First-principles data

PBE0 predicts that BaSn2Te3 (P-3m1) (+2.4% uniaxial strain along [0001], other dimensions held) has a computed Eg^dir of 1.418 eV.
PBEsol predicts that YIn2AlN4 (#12) (on the lattice of YSc2AlN4) has a computed Eg^dir of 1.769 eV.
GW (G0W0@HSE06) gives B2Sc3N4P (#119) a computed Eg^dir of 1.466 eV.
PBEsol+D3 predicts that ordered Li2Sn0.5Si0.5S3 (#1) has a computed Eg^dir of 2.322 eV.
HSE06 predicts that ordered CuInS1.5Te0.5 (#5) (at 2 GPa) has a computed Eg^dir of 1.244 eV.
HSE06 predicts that MgHg2SSe2 (#36) has a computed Eg^dir of 1.296 eV and a hole effective mass (harmonic mean over directions) of 0.311 m_e.
DD-r²SCANH predicts that ordered Mg0.5Zn0.5S (#115) (+1.5% biaxial strain in the (001) plane) has a computed Eg^dir of 4.423 eV.
evGW0@r²SCAN gives Sc2Ga2SnO8 (#12) a computed Eg^dir of 5.517 eV.
PBEsol gives ordered Cs0.5K0.5Te0.5Se0.5 (#156) (+1.2% uniaxial strain along [11-20]) a computed Eg^dir of 0.942 eV.
vdW-DF gives GaS (#166) a computed Eg^dir of 1.824 eV. When GaS (3-layer polytype, R-3m) is measured, the band gap is 2.55 eV (film, room-temperature photoluminescence).
r²SCAN gives Sr2CN2Cl2 (#164) a computed Eg^dir of 3.928 eV.
HSEsol predicts that RhSbSe4 (#12) has a computed Eg^dir of 0.511 eV.